Computed values

Compound  Space group  System  Method  Remark  Result  expt.
V6RuCo  Pm-3  -  PBEsol  -  mean density of states in a window of roughly ±0.2 eV centred on EF 0.868 states/eV per atom; GH 106.2 GPa; Hill-averaged Young's modulus 276.9 GPa; second-order elastic constant C11 423.8 GPa; second-order elastic constant C12 141.0 GPa; second-order elastic constant C44 87.59 GPa  -
Ta-Pd compound TaPd2  Immm  ε_biax = -1.5% in the (100) plane  WC  -  mean density of states in a window of roughly ±0.2 eV centred on EF 0.585 states/eV per atom; mean magnitude of the group velocity on the Fermi surface 4.907 10⁵ m/s  -
Ta-Au-Co compound TaAuCo  P6_3/mmc  -  r²SCAN  -  mean atomic volume 15 Å³/atom  -
zinc iron selenide ZnFeSe2  P-4m2  -  r²SCAN-L  not the ground state; doubtful: it includes the strain energy of another functional's geometry  heat of formation -0.3 eV/atom  -
BaHN  I4mm  -  PBEsol+D3  -  theoretical band-gap energy 1.6 eV  -
Sr-Ru-Ga compound Sr2RuGa  R3m  -  WC+SOC  -  mean density of states in a window of roughly ±0.2 eV centred on EF 0.820 states/eV per atom; mean magnitude of the group velocity on the Fermi surface 3.588 10⁵ m/s  -
Zr-Nb-Zn compound Zr2Nb2Zn  I4/mmm  -  rev-vdW-DF2  -  mean density of states in a window of roughly ±0.2 eV centred on EF 1.020 states/eV per atom  -
In3NPAs  Imm2  -  r²SCAN  without LO-TO splitting  highest Γ-point phonon frequency 409 1/cm  -
SiGe3N4O2  P1  -  r²SCAN  -  mean atomic volume 13 Å³/atom  -
L12 Ni3Mn  -  ε_biax = +0.8% in the (001) plane  HSE06  without LO-TO splitting  highest Γ-point phonon frequency 290 1/cm  -
magnesium cadmium zinc telluride Mg2CdZnTe4  Pmm2  shear strain of +2.25% between the [010] and [100] directions  MN12-SX  -  theoretical minimum direct band gap 2.333 eV  -
hafnium titanium gallium boride HfTi2GaB  P4/mmm  -  PET-OMat-S (machine-learned potential)  -  second-order elastic constant C44 67.22 GPa; Poisson's ratio (Hill) 0.224; polycrystalline longitudinal sound velocity 5.849 km s⁻¹; transverse elastic wave velocity in the polycrystal 3.487 km s⁻¹; ΘD (elastic) 451.5 K  -
strontium thallium oxide SrTl2O2  R-3m  in the CaTl2O2 lattice  HSE06+D3(BJ)  -  theoretical minimum direct band gap 2.321 eV  -
Bi2TmO4Br  P4/mmm  ε_biax = -1.5% in the (001) plane  r²SCAN  -  mean atomic volume 17 Å³/atom  unstrained Bi2TmO4Br (P4/mmm): volume 16.95 Å³/atom (diffraction)
lanthanum lutetium silver oxide LaLu3Ag4O4  I4mm  -  MACE-MPA-0 (machine-learned potential)  -  heat of formation -2.2 eV/atom  -
gallium aluminum nitride GaAl5N6  P3m1  uniaxially strained by -3% along [0001], zero transverse strain  PET-OMat-S (machine-learned potential)  -  E(ε) − E(0) 13.08 meV per atom; uniaxial stress σ (positive in tension) -13.01 GPa  -